First-principles data

Task: estimate the LDA result for Ge2 Sb1 Sc1 Te5 (P3m1, No. 156).
Answer: calculated band gap 0.42 eV

Q: What does r²SCAN give for As5 Ga4 In2 Sb1 (P3m1, No. 156) (-2% uniaxial strain along [11-20])?
A: The calculated band gap is 0.00 eV.

Task: estimate the PBEsol result for Al1 B2 In1 P4 (Amm2, No. 38) (-1% uniaxial strain along [001]) (remark: doubtful: the gap is so narrow that the bands may be inverted).
Answer: electron effective mass m* 0.57 m₀

Q: What does CHGNet 0.3.0 (machine-learned potential) give for F6 Fe1 Mn1 Na2 (C2/m, No. 12) (remark: not the ground state; without LO-TO splitting)?
A: The top zone-centre optical mode is 348 cm⁻¹.

Experiment gives SrTiO3 (I4/mcm) a volume of 11.84 Å³/atom (diffraction).
Q: What does MACE-MPA-0 (machine-learned potential) give for tetragonal SrTiO₃ (I4/mcm, No. 140)?
A: The atomic volume is 12.2 Å^3/atom.

Task: estimate the WC result for Co1 Ni4 Si10 (R3̄m, No. 166).
Answer: DOS within ~0.4 eV of E_F 0.225 states/eV per atom

Experiment gives Ga1 In1 O3 (β-Ga2O3 type, C2/m) a band gap of 3.3 eV (approximate).
Q: What does PBEsol give for Ga1 In1 O3 (R3c, No. 161)?
A: The calculated direct gap E_g,dir is 1.490 eV.

Q: What does PET-OMat-S (machine-learned potential) give for Cu1 Fe6 Pt1 (P4/mmm, No. 123) (remark: without LO-TO splitting)?
A: The top zone-centre optical mode is 277 cm⁻¹.

Task: estimate the LDA result for Ge1 Sc4 Te7 (P3̄m1, No. 164).
Answer: atomic volume 27.7 Å^3/atom

Q: What does PBEsol give for Al1 Ga2 O6 Y1 (Cm, No. 8) (remark: without LO-TO splitting)?
A: The top zone-centre optical mode is 721 cm⁻¹.

Q: What does LAK give for Co1 Rh1 (R3̄m, No. 166) (+3.6% biaxial strain in the (11-20) plane, other dimensions held)?
A: The DOS within ~0.2 eV of E_F is 0.805 states/eV per atom, the average Fermi velocity is 4.735 10⁵ m/s, the spin polarization P close to the Fermi level is -58.12 % and the largest local magnetic moment (spin contribution) is 2.223 Bohr magnetons.

Task: estimate the PBEsol result for Cs3Tl2Cl5 (P4/mmm).
Answer: calculated direct gap E_g,dir 3.582 eV